Computed values

Calculations on CsScCdPo3 in No. 63 with r2SCAN+rVV10 yield a cell volume per atom of 37 Å^3/atom.
With optB86b-vdW, we obtain for α-arsenic telluride a cell volume per atom of 29 Å^3/atom. In experiments on As2Te3 (C2/m), the volume is 28.45 Å³/atom (diffraction).
Calculations on Cs2Hg2BiSb in Pmm2 with r2SCAN+rVV10 yield a cell volume per atom of 41 Å^3/atom.
With r²SCAN, we obtain for NaTlAg2Cl4 in No. 47 a cell volume per atom of 24 Å^3/atom.
Calculations on ThIr2BeB in No. 107 with r²SCAN yield a cell volume per atom of 15 Å^3/atom.
With GGA-PBEsol, we obtain for Zr2NiAs2 in No. 187 a cell volume per atom of 18 Å^3/atom.
Calculations on Cs3Ca2I7 in No. 139 with r2SCAN+rVV10 yield a cell volume per atom of 48 Å^3/atom.
With r2SCAN+D4, we obtain for AgCuI2 in P-4m2 a cell volume per atom of 31 Å^3/atom.
Calculations on Na2AuIn in No. 216 with r²SCAN yield a cell volume per atom of 21 Å^3/atom.
With r²SCAN, we obtain for cubic perovskite KCaH3 a cell volume per atom of 18 Å^3/atom.
With r²SCAN, we obtain for HoBeSiH in No. 129 a cell volume per atom of 13 Å^3/atom.
With HSE06+D3, we obtain for mercurous bromide in No. 139 a cell volume per atom of 30 Å^3/atom. Experiment gives it a volume of 30.00 Å³/atom (diffraction).
Calculations on trigonal yttrium oxysulfide with rev-vdW-DF2 yield a cell volume per atom of 16 Å^3/atom.
Calculations on RuPtSb4 in Pc (no spin) with r²SCAN yield a cell volume per atom of 23 Å^3/atom.
Calculations on Rb2Tl2TiO4 in No. 14 with r2SCAN+rVV10 yield a cell volume per atom of 22 Å^3/atom.
Calculations on Li2YCu2Si2 in No. 186 with r²SCAN yield a cell volume per atom of 16 Å^3/atom.
With r²SCAN, we obtain for AlSi7O5N7 in No. 1 a cell volume per atom of 12 Å^3/atom.
With r²SCAN, we obtain for Ca3Pd in Pnma a cell volume per atom of 31 Å^3/atom.
Calculations on CuInAl4S8 in R3m with r2SCAN+rVV10 yield a cell volume per atom of 18 Å^3/atom.
Calculations on LiPbSb in No. 131 with r²SCAN yield a cell volume per atom of 26 Å^3/atom.
Calculations on BaLa2Sn3O10 in No. 123 with HSE yield a cell volume per atom of 15 Å^3/atom.
With r²SCAN, we obtain for InSbS2 in No. 7 a cell volume per atom of 28 Å^3/atom.
Calculations on NaLi3I4 in No. 29 with r²SCAN yield a cell volume per atom of 35 Å^3/atom.
With r2SCAN+rVV10, we obtain for La2SnS4 in No. 122 a cell volume per atom of 24 Å^3/atom.
With HSE, we obtain for β-platinum dioxide a cell volume per atom of 11 Å^3/atom.
With r²SCAN, we obtain for LiPt2Al in P4/mmm a cell volume per atom of 13 Å^3/atom.
With r2SCAN+rVV10, we obtain for Li4CeGe2 in No. 166 a cell volume per atom of 18 Å^3/atom.
With r2SCAN+rVV10, we obtain for BaSnTe2 in R-3m a cell volume per atom of 38 Å^3/atom.
Calculations on Tl2ZnBr4 in No. 4 with r²SCAN yield a cell volume per atom of 34 Å^3/atom.
Calculations on Sr2GaSn in No. 12 with r²SCAN yield a cell volume per atom of 33 Å^3/atom.
With r2SCAN+rVV10, we obtain for chalcopyrite CuInS2 in I-42d a cell volume per atom of 21 Å^3/atom. As measured, CuInS2 (I-42d) has a volume of 21.04 Å³/atom (diffraction).
Calculations on Y2NiAs2 in P63/mmc with r2SCAN+rVV10 yield a cell volume per atom of 20 Å^3/atom.